Ge7C (space group P-43m), N substituting for C, 1 in 4 / GFN1-xTB (tight binding) / DOS near E_F (about ±0.4 eV) 0.174 states/eV per atom
Sb2Se3 (space group Pnma), sheet, 2 layers / r2SCAN+D3(BJ) / ionization potential 5.13 eV [observed: Sb2Se3 (orthorhombic, Pbnm setting, Pnma): ionisation energy = 5.13 eV ((100) face, XPS valence band edge and secondary electron cut-off)]
NiPtRu2 (space group P4mm) / MACE-MPA-0 (machine-learned potential) / shear modulus (VRH average) 126.5 GPa / VRH Young's modulus 320.4 GPa / stiffness matrix element C11 442.6 GPa / stiffness matrix element C12 107.6 GPa / stiffness matrix element C13 165.9 GPa / stiffness matrix element C33 309.7 GPa
Al2NiCo (1 1 0) (space group P4/mmm), 6.1-Å-thick slab / WC / DOS near E_F (about ±0.2 eV) 0.643 states/eV per atom / highest spin moment of any atom 0.002 Bohr magnetons
ordered In0.75Al0.25P (0 1 0) (space group Cm), 10.3-Å-thick slab / revPBE / E_vac − E_CBM 3.95 eV
SnGeSi2O8 (space group P-1) / PBE / CBM effective mass 0.28 mₑ
NiPdSi2 (space group Pmn21) / SevenNet-0 (machine-learned potential) (remark: doubtful: it relaxed to a cell whose proportions differ from the given one's by over 8%) / ΔH_f -0.50 eV/atom
LiFeP (space group P4/nmm), Cu substituting for Fe, 1 in 8 / r2SCAN / a-axis lattice constant 3.669 Å / c lattice constant 5.864 Å / average distance from the dopant site to its 4 nearest neighbors 2.304 Å / relative change in mean atomic volume 0.225 %
ordered Si0.5Ge0.5 (space group Ama2) / r2SCAN / a-axis lattice constant 3.924 Å / lattice parameter b 11.08 Å / c lattice constant 7.843 Å
MgKSb (10-10) (space group P63mc), 4.2-Å-thick slab / r2SCAN / ionization potential 3.56 eV
In (space group P63/mmc) / PBEsol / DOS near E_F (about ±0.2 eV) 0.472 states/eV per atom / mean Fermi speed 13.52 10⁵ m/s
PtSnSe4 (space group P-3m1), substitutional In on the Sn site, 1 of 4 replaced / SCAN / DOS near E_F (about ±0.4 eV) 0.154 states/eV per atom
ordered Ti0.5Zr0.5N (space group P4/mmm) / r2SCAN+rVV10 / DOS near E_F (about ±0.4 eV) 0.417 states/eV per atom
PbSiGe2 (11-20) (space group P3m1), 6.2-Å-thick slab / PBEsol / specific surface energy 0.56 J m⁻²
Co2Fe3 (0 1 0) (space group Fmmm), 4.0-Å-thick slab / PBEsol / average nearest-neighbor distance 2.359 Å / film thickness measured between the outermost atomic centers 2.033 Å / shortest nearest-neighbor distance 2.294 Å
GeBiSbTe4 (space group P21/m), sheet, 2 layers / LDA / ionization potential 4.86 eV
W, (001) thin film, approx. thickness 8 Å, Ag instead of the outermost W / RPBE / DOS near E_F (about ±0.2 eV) 0.886 states/eV per atom
GeSb2Se2Te2 (space group R-3m), (10-11) surface, 11.0 Å film / PBE / ionization potential 4.38 eV
Ge2Sc2S5 (space group P-3m1) / LDA / theoretical band gap 0.85 eV
β-FeB (0 1 0) (space group Pnma), 8.8-Å-thick slab / r2SCAN / DOS near E_F (about ±0.2 eV) 0.533 states/eV per atom / spin polarisation of the electronic states near the Fermi level -46.85 % / highest spin moment of any atom 2.197 Bohr magnetons
ScTaO4 (space group Cmc21) / PBEsol / volumetric mass density 6.362 g/cm3 / average nearest-neighbor distance 1.951 Å / a-axis lattice constant 3.710 Å / lattice parameter b 15.71 Å / c lattice constant 5.193 Å / average distance d_avg from Sc to the 9 nearest atoms 2.477 Å
TiSi (space group Cmmm), Zr substituting for Ti, 1 in 16 / r2SCAN / DOS near E_F (about ±0.4 eV) 0.557 states/eV per atom
ordered Zn0.25Cd0.75S (space group P-43m) / MACE-MPA-0 (machine-learned potential) / V/N 24.6 A^3/atom
Al5P3As2 (space group R3m), (11-20) surface, 4.0 Å film / PBE+D3(BJ) (remark: doubtful: it includes the strain energy of another functional's geometry) / specific surface energy 0.86 J m⁻²
TiNaRbO3 (space group C2/c) / HSE03 / theoretical band gap 5.03 eV
NbNiO4 (0 0 1) (space group P2/c), 5.0-Å-thick slab / PBEsol / highest spin moment of any atom 0.642 Bohr magnetons
Sn4Ni3 (space group C2/m) / optB88-vdW / V/N 18.6 A^3/atom [observed: volume = 17.86 Å³/atom (diffraction)]
TaNb3C4 (space group Pm-3m) / PBEsol / ΔH_f -0.65 eV/atom
ordered Ga0.8Al0.2As (space group I-4) / PBEsol / bulk modulus K 71 GPa
VSiC2 (space group P63mc), neutral Si antisite on the C site (next to 3 Si and 1 V), vs. pure elements, 32 atoms/cell / PBE (remark: doubtful: it includes the strain energy of another functional's geometry) / E_form 2.85 eV
PbBrI (space group P3m1), sheet, 2 layers / rev-vdW-DF2 (remark: doubtful) / ionization potential 6.49 eV
GaAlBAs3 (space group C2221), Si substituting for B, 1 in 4 / r2SCAN / theoretical largest energy gap near the Fermi level 1.194 eV / theoretical energy gap between occupied and unoccupied states 0.000 eV